First-principles data

LaCrSe3 (lanthanum chromium selenide) (Pnma, orthorhombic); r2SCAN+rVV10; volume 22.4 Å³/atom
sulvanite-type Cu3NbTe4; DFT-r2SCAN; volume 26.5 Å³/atom
Sr(OCN)2 (Fdd2, orthorhombic); DFT-r2SCAN; volume 14.5 Å³/atom
Y-Pt-Sn compound YPt2Sn (P63/mmc, hexagonal); r2SCAN+rVV10; volume 19.9 Å³/atom
RbBaBiHfO6 (F-43m, cubic); DFT-r2SCAN; volume 14.7 Å³/atom
Cs4CoO3 (cesium cobalt oxide) (Imm2, orthorhombic); DFT-r2SCAN; volume 39.8 Å³/atom
lithium superoxide (R-3m, rhombohedral); r2SCAN+rVV10; volume 8.9 Å³/atom [experiment: LiO2 (Fm-3m): volume = 8.59 Å³/atom (diffraction)]
Gd-Rh-Bi compound GdRhBi (F-43m, cubic); DFT-r2SCAN; volume 24.7 Å³/atom
CrFeGe2 (chromium iron germanide) (P21, monoclinic); DFT-r2SCAN; volume 13.5 Å³/atom
Tb-Ir-Al compound Tb2Ir2Al (Immm, orthorhombic); DFT-r2SCAN; volume 20.2 Å³/atom
Zr-Nb compound ZrNb3 (Cmme, orthorhombic); DFT-r2SCAN; volume 19.2 Å³/atom
Cs2SbBr6 (Fm-3m); r2SCAN+rVV10; volume 34.8 Å³/atom
Ti2O2(BO3) (C2/c); DFT-PBE; volume 9.9 Å³/atom
Li3Cr2O5 (lithium chromium oxide) (P-1, triclinic); r2SCAN+U; volume 8.4 Å³/atom
Ag-Tl compound AgTl3 (Pm-3m, cubic); DFT-r2SCAN; volume 26.5 Å³/atom
Li3MnFe2F12 (lithium manganese iron fluoride) (Imm2, orthorhombic); r2SCAN+U; volume 10.8 Å³/atom